trigonal CdZn3S3Se (P3m1, trigonal) by PBEsol → unit cell dimension a 3.891 Å, unit-cell edge length c 12.97 Å, mass density 4.723 g/cm3, avg. NN distance rNN 2.368 Å
hexagonal Au2Pb3 (P63/mmc, hexagonal), (0001) biaxial strain, ε = +1% by r2SCAN → unit cell dimension a 4.802 Å, unit-cell edge length c 13.60 Å, mass density 12.41 g/cm3, avg. NN distance rNN 2.933 Å, shortest Au nearest-neighbour distance 2.843 Å, longest Au bond length in the first coordination shell 3.116 Å
PdGa5 (I4/mcm) by r2SCAN → unit cell dimension a 6.428 Å, unit-cell edge length c 9.927 Å, mass density 7.368 g/cm3, avg. NN distance rNN 2.583 Å, shortest Pd nearest-neighbour distance 2.482 Å, longest Pd bond length in the first coordination shell 2.698 Å; vs experimental value: a = 6.448, c = 10.003 Å (diffraction)
tetragonal Pd2AgCu3 (I4/mmm, tetragonal) by r2SCAN → unit cell dimension a 4.246 Å, unit-cell edge length c 18.03 Å, mass density 10.45 g/cm3, avg. NN distance rNN 2.587 Å, minimum nearest-neighbour distance for Pd 2.570 Å
monoclinic Sr2SnH8 (C2/m, monoclinic) by r2SCAN → unit cell dimension a 9.865 Å, lattice parameter b 7.499 Å, unit-cell edge length c 4.621 Å, mass density 3.109 g/cm3, avg. NN distance rNN 2.055 Å, conventional unit-cell parameter β 109.3 °
orthorhombic Ta7W (Cmmm, orthorhombic), under uniaxial strain of -1% in the [100] direction by r2SCAN → unit cell dimension a 6.513 Å, lattice parameter b 13.23 Å, unit-cell edge length c 3.297 Å, mass density 16.96 g/cm3, avg. NN distance rNN 2.825 Å, shortest W nearest-neighbour distance 2.804 Å
rhombohedral ScHf2Fe9 (R-3m, rhombohedral) by r2SCAN → unit cell dimension a 4.948 Å, unit-cell edge length c 23.79 Å, mass density 8.935 g/cm3, avg. NN distance rNN 2.541 Å
stillwellite-type PbBPO5, at p = 3 GPa by HSE06 → unit cell dimension a 6.869 Å, unit-cell edge length c 6.832 Å, mass density 5.871 g/cm3, avg. NN distance rNN 1.608 Å, shortest O nearest-neighbour distance 1.435 Å, longest O bond length in the first coordination shell 1.572 Å; vs experimental value: PbBPO5 (P3121) at ambient pressure: a = 6.91, c = 6.871 Å (X-ray diffraction)
monoclinic CdSbI (P21/m, monoclinic) by rVV10 → unit cell dimension a 5.006 Å, lattice parameter b 4.395 Å, unit-cell edge length c 11.01 Å, mass density 5.078 g/cm3, avg. NN distance rNN 2.857 Å, conventional unit-cell parameter β 103.0 °
tetragonal MgHg4STe4 (I-4m2, tetragonal) by PBEsol → unit cell dimension a 4.532 Å, unit-cell edge length c 31.56 Å, mass density 7.016 g/cm3, avg. NN distance rNN 2.740 Å
Ta2VW3 (P4/mmm) by r2SCAN → unit cell dimension a 3.180 Å, unit-cell edge length c 9.521 Å, mass density 16.64 g/cm3, avg. NN distance rNN 2.735 Å
triclinic C4Cl4S3 (P-1, triclinic), at p = 3 GPa by HSE06+D3 → unit cell dimension a 7.188 Å, lattice parameter b 7.566 Å, unit-cell edge length c 8.408 Å, mass density 2.367 g/cm3, avg. NN distance rNN 1.639 Å, shortest Cl nearest-neighbour distance 1.676 Å
monoclinic TaTiSi3C5 (Cm, monoclinic), under uniaxial strain of -1% in the [001] direction by r2SCAN → unit cell dimension a 10.50 Å, lattice parameter b 3.189 Å, unit-cell edge length c 7.914 Å, mass density 5.353 g/cm3, avg. NN distance rNN 1.915 Å, shortest Ta nearest-neighbour distance 2.056 Å
monoclinic In2S3 (Cc, monoclinic), under uniaxial strain of -1.5% in the [010] direction by HSE06 → unit cell dimension a 12.31 Å, lattice parameter b 6.903 Å, unit-cell edge length c 7.452 Å, mass density 4.049 g/cm3, avg. NN distance rNN 2.453 Å, shortest S nearest-neighbour distance 2.440 Å; vs experimental value: unstrained In2S3 (β, I41/amd): density 4.63 g/cm³ (300 K)
tetragonal Ag2Li2TiS4 (I-42m, tetragonal), under uniaxial strain of +1% in the [001] direction by HSE06 → unit cell dimension a 5.898 Å, unit-cell edge length c 11.05 Å, mass density 3.504 g/cm3, avg. NN distance rNN 2.370 Å, shortest Ti nearest-neighbour distance 2.257 Å, longest Ti bond length in the first coordination shell 2.257 Å
tetragonal U4Te3O4 (I4/mmm, tetragonal), under uniaxial strain of +4.5% in the [001] direction by PBEsol → unit cell dimension a 3.883 Å, unit-cell edge length c 28.15 Å, mass density 10.95 g/cm3, avg. NN distance rNN 2.531 Å, shortest U nearest-neighbour distance 2.252 Å, longest U bond length in the first coordination shell 2.348 Å; vs experimental value: unstrained U4Te3O4 (I4/mmm): a = 4.01, c = 27.54 Å (single crystal, single-crystal X-ray diffraction)